Simulation summary

Task: estimate the rev-vdW-DF2 result for ordered PdSe$_{1.5}$S$_{0.5}$ (No. 4) (+2% biaxial strain in the (001) plane).
Answer: density of states N(E) averaged over approximately E$_F$ ± 0.4 eV 0.345 states/eV per atom, E$_{strained}$ − E$_{unstrained}$ 5.942 meV per atom and average in-plane stress (tensile positive) 2.041 GPa

Q: What does PBE+D3(BJ) give for ordered W$_{0.5}$Mo$_{0.5}$Te$_2$ (No. 11) (+0.75% shear strain between [100] and [010])?
A: The density of states N(E) averaged over approximately E$_F$ ± 0.4 eV is 0.333 states/eV per atom, the E$_{strained}$ − E$_{unstrained}$ is 0.227 meV per atom and the shear stress component is 0.401 GPa.

Task: estimate the GFN1-xTB (tight binding) result for W$_3$PtS$_2$Se$_6$ (No. 156) (+2.25% shear strain between [1-100] and [0001]).
Answer: density of states N(E) averaged over approximately E$_F$ ± 0.4 eV 0.216 states/eV per atom

Q: What does AM05 give for In$_{10}$GaGe (No. 5)?
A: The density of states N(E) averaged over approximately E$_F$ ± 0.4 eV is 0.438 states/eV per atom.

Q: What does PBEsol give for orthorhombic lanthanum titanium trioxide (No. 62)?
A: The density of states N(E) averaged over approximately E$_F$ ± 0.4 eV is 0.407 states/eV per atom.

Q: What does LAK give for Sc$_5$PtSb$_3$ (No. 193) (+3% biaxial strain in the (0001) plane)?
A: The density of states N(E) averaged over approximately E$_F$ ± 0.4 eV is 0.823 states/eV per atom.

Q: What does SCAN give for orthorhombic PdS2 (Pbca) (remark: doubtful)?
A: The density of states N(E) averaged over approximately E$_F$ ± 0.4 eV is 0.111 states/eV per atom.

Q: What does LDA give for spinel V$_3$O$_4$ (+2.4% biaxial strain in the (001) plane)?
A: The density of states N(E) averaged over approximately E$_F$ ± 0.4 eV is 1.019 states/eV per atom, the degree of spin polarisation around E$_F$ is 31.61 % and the highest spin magnetic moment among all atomic sites is 1.472 μB.

Q: What does r2SCAN give for InGaTeSe (No. 10) (at 3 GPa)?
A: The density of states N(E) averaged over approximately E$_F$ ± 0.4 eV is 0.346 states/eV per atom.

Q: What does PBEsol give for TaW3S8 (Pmm2) (at 8 GPa)?
A: The density of states N(E) averaged over approximately E$_F$ ± 0.4 eV is 0.213 states/eV per atom.

Q: What does revPBE give for Ti$_2$W$_2$AlC$_3$ (No. 156)?
A: The density of states N(E) averaged over approximately E$_F$ ± 0.4 eV is 0.291 states/eV per atom.

Q: What does PW91 give for ordered Sn$_{0.5}$Ge$_{0.5}$Se$_2$ (No. 14) (+1.6% uniaxial strain along [010]) (remark: doubtful)?
A: The density of states N(E) averaged over approximately E$_F$ ± 0.4 eV is 0.209 states/eV per atom.

Task: estimate the PBE result for delta-MoN (P63mc) (+2% biaxial strain in the (0001) plane).
Answer: density of states N(E) averaged over approximately E$_F$ ± 0.4 eV 0.386 states/eV per atom

Q: What does PBEsol give for NaCl-type cupric oxide?
A: The density of states N(E) averaged over approximately E$_F$ ± 0.4 eV is 0.719 states/eV per atom, the Hill-averaged shear modulus G$_H$ is 41.66 GPa, the Young's modulus (Voigt–Reuss–Hill average) is 117.1 GPa, the Poisson's ratio ν$_H$ in the Hill approximation is 0.406, the isotropic aggregate V$_P$ is 6.016 km/s and the transverse sound velocity v$_t$ of the polycrystalline aggregate is 2.397 km/s.
As measured, CuO (C2/c) has a shear modulus of 47 GPa (polycrystal, measured elastic data extrapolated to full density), a Young's modulus of 125 GPa (polycrystal, measured elastic data extrapolated to full density) and a Poisson's ratio of 0.31 (polycrystal, measured elastic data extrapolated to full density).

Task: estimate the PBE result for PdCo5GeSi5 (Pmm2).
Answer: density of states N(E) averaged over approximately E$_F$ ± 0.4 eV 0.590 states/eV per atom, degree of spin polarisation around E$_F$ -17.04 % and highest spin magnetic moment among all atomic sites 0.508 μB

Task: estimate the r2SCAN result for LaMnSi (No. 129) (no spin).
Answer: density of states N(E) averaged over approximately E$_F$ ± 0.4 eV 1.210 states/eV per atom

Q: What does PBE give for Ni$_3$CdGe$_4$Se$_8$ (No. 6)?
A: The density of states N(E) averaged over approximately E$_F$ ± 0.4 eV is 0.559 states/eV per atom.

Q: What does revTPSS give for ferric phosphate (No. 63)?
A: The density of states N(E) averaged over approximately E$_F$ ± 0.4 eV is 0.147 states/eV per atom, the degree of spin polarisation around E$_F$ is -41.95 % and the highest spin magnetic moment among all atomic sites is 4.078 μB.
As measured, FePO4 (Pnma) has an ordered moment of 4.15 μB (for Fe, at 2 K, by neutron diffraction, on a powder).

Task: estimate the GFN1-xTB (tight binding) result for Mo3VS7Se (Cm) (+3.38% shear strain between [001] and [010]).
Answer: density of states N(E) averaged over approximately E$_F$ ± 0.4 eV 0.410 states/eV per atom

Task: estimate the PBEsol result for C14 TiMn$_2$ (+2% biaxial strain in the (0001) plane, other dimensions held).
Answer: density of states N(E) averaged over approximately E$_F$ ± 0.4 eV 1.352 states/eV per atom and average in-plane stress (tensile positive) 9.833 GPa

Task: estimate the GFN1-xTB (tight binding) result for NbWSe$_4$ (No. 164).
Answer: density of states N(E) averaged over approximately E$_F$ ± 0.4 eV 0.584 states/eV per atom

Q: What does GFN1-xTB (tight binding) give for WMo2ReS8 (tungsten molybdenum rhenium sulfide) (#25) (uniaxially strained by +1.2% along [010]) (remark: doubtful: it relaxed to a cell whose proportions differ from the given one's by over 8%)?
A: The density of states N(E) averaged over approximately E$_F$ ± 0.4 eV is 0.213 states/eV per atom, the E$_{strained}$ − E$_{unstrained}$ is 0.580 meV per atom and the uniaxial tensile stress (negative in compression) is 0.855 GPa.

Q: What does r2SCAN give for CuSi4 (Ccce)?
A: The density of states N(E) averaged over approximately E$_F$ ± 0.4 eV is 0.318 states/eV per atom.

Task: estimate the PBE result for VNb$_2$TaO$_8$ (No. 65).
Answer: density of states N(E) averaged over approximately E$_F$ ± 0.4 eV 0.394 states/eV per atom, degree of spin polarisation around E$_F$ 32.76 % and highest spin magnetic moment among all atomic sites 2.014 μB

Task: estimate the PBEsol result for Ti6CN5 (P2/m).
Answer: density of states N(E) averaged over approximately E$_F$ ± 0.4 eV 0.378 states/eV per atom

Task: estimate the PBEsol result for LiNiSSe (No. 156).
Answer: density of states N(E) averaged over approximately E$_F$ ± 0.4 eV 0.591 states/eV per atom

Q: What does PBE+D3(BJ) give for Re2SSe3 (P-3m1)?
A: The density of states N(E) averaged over approximately E$_F$ ± 0.4 eV is 0.688 states/eV per atom.

Q: What does PBEsol give for Hf$_2$Co$_{12}$P$_7$ (No. 174) (spins alternating (0001) planes)?
A: The density of states N(E) averaged over approximately E$_F$ ± 0.4 eV is 0.752 states/eV per atom, the degree of spin polarisation around E$_F$ is -14.04 %, the highest spin magnetic moment among all atomic sites is 0.612 μB and the relative energy (reference: run with ferromagnetic initial moments) is 0.00 meV per Co atom.

Task: estimate the LDA result for PtSSe (No. 2).
Answer: density of states N(E) averaged over approximately E$_F$ ± 0.4 eV 0.202 states/eV per atom

Q: What does PBEsol give for Ti$_5$MoAl$_{10}$ (No. 99)?
A: The density of states N(E) averaged over approximately E$_F$ ± 0.4 eV is 0.495 states/eV per atom.

Task: estimate the PW91 result for AlB5As6 (Amm2) (at 2 GPa) (remark: doubtful).
Answer: density of states N(E) averaged over approximately E$_F$ ± 0.4 eV 0.096 states/eV per atom

Q: What does PBE give for LiCo6Bi4 (P-6m2) (remark: doubtful: the average over energy may be far from the value at the Fermi level itself, and can even change the other way)?
A: The density of states N(E) averaged over approximately E$_F$ ± 0.4 eV is 1.026 states/eV per atom.